{"compound": "Bi1 Na2 O4 Sb1", "space_group": "C2, #5", "method": "r²SCAN", "crystal density [g/cc]": 5.922, "average nearest-neighbor distance ⟨dNN⟩ [Å]": 2.108, "a-axis lattice constant [Å]": 7.497, "unit cell dimension b [Å]": 7.383, "lattice parameter c [Å]": 5.721, "lattice angle β of the conventional cell [degrees]": 128.7}
{"compound": "B6 Ta2 W1", "space_group": "R-3m, #166", "system": "[11-20] axis strained uniaxially by +2%", "method": "PET-OMat-S (machine-learned potential)", "V/N [Å^3/atom]": 9.2}
{"compound": "Cd3 Mg2 S6 Zn1", "space_group": "P2/m, #10", "system": "[001] axis strained uniaxially by -2%", "method": "r²SCAN", "computed min. direct gap [eV]": 1.447}
{"compound": "N5 Zr4", "space_group": "I4/m, #87", "system": "+1.6% isotropic strain within the (001) plane", "method": "SCAN", "DOS near EF (about ±0.2 eV) [states/eV per atom]": 0.219}
{"compound": "wolframite nickel(II) tungstate", "method": "GGA-PBEsol", "V/N [Å^3/atom]": 10.4, "measured": "volume 10.65 Å³/atom (diffraction)"}
{"compound": "FeCr2S4", "space_group": "Fd-3m", "system": "+1% uniaxial strain along [001], other dimensions held", "method": "PET-OMat-S (machine-learned potential)", "energy relative to the unstrained structure [meV per atom]": 0.589, "σ_uniaxial (tensile > 0) [GPa]": 1.087}
{"compound": "Ba1 Mn4 P4 Y1", "space_group": "P4/mmm, #123", "method": "HSE", "remark": "doubtful", "frequency of the lowest Γ-point optical mode (negative values denote imaginary frequencies) [cm⁻¹]": 53.83}
{"compound": "wolframite-type manganese molybdate", "system": "-0.75% isotropic strain within the (001) plane", "method": "PBEsol+U", "net magnetic moment μ [Bohr magnetons per atom]": 0.83}
{"compound": "Ir1 O6 Sn1 Sr2", "space_group": "C2/m, #12", "method": "GGA-PBEsol", "DOS near EF (about ±0.2 eV) [states/eV per atom]": 0.551, "degree of spin polarisation around EF [%]": -46.44, "shear modulus (VRH average) [GPa]": 42.16, "Hill-averaged Young's modulus [GPa]": 116.5, "maximum site-projected spin moment [μB]": 0.408, "νH": 0.382}
{"compound": "Co2 Fe1 In2 Ir2 Mn1", "space_group": "P-4m2, #115", "method": "BEEF-vdW", "net magnetic moment μ [Bohr magnetons per atom]": 1.17}
{"compound": "Co1 Cr1 Pt2", "space_group": "P4/mmm, #123", "system": "+4.5% biaxial strain in (001), no Poisson relaxation", "method": "r2SCAN+SOC", "remark": "doubtful: the cells may be in different spin or electronic states, so their differences needn't come from the stated change", "net magnetic moment μ [Bohr magnetons per atom]": 1.38}
{"compound": "beta-krypton difluoride", "space_group": "P42/mnm, #136", "system": "under 3 GPa", "method": "HSE06+D3", "relative change in volume ΔV/V0 [%]": -15.34}
{"compound": "Al5 Co1 Pt4", "space_group": "P4/mmm, #123", "method": "GGA-PBEsol", "single-crystal elastic constant C13 [GPa]": 193.6, "single-crystal elastic constant C33 [GPa]": 218.4, "single-crystal elastic constant C44 [GPa]": 93.52, "maximum site-projected spin moment [μB]": 0.688, "νH": 0.401}
{"compound": "Zn5In2S8", "space_group": "I-4m2", "system": "-1.6% uniaxial strain along [110]", "method": "HSE", "computed band gap [eV]": 2.69, "measured": "unstrained Zn5In2S8 (hexagonal): band gap 2.84 eV"}
{"compound": "S3 Se1 Sn7 Te3", "space_group": "R3m, #160", "method": "HSE", "computed min. direct gap [eV]": 0.355}
{"compound": "Ba1 Fe1 O6 Os1", "space_group": "P-31m, #162", "method": "r²SCAN", "net magnetic moment μ [Bohr magnetons per atom]": 0.38}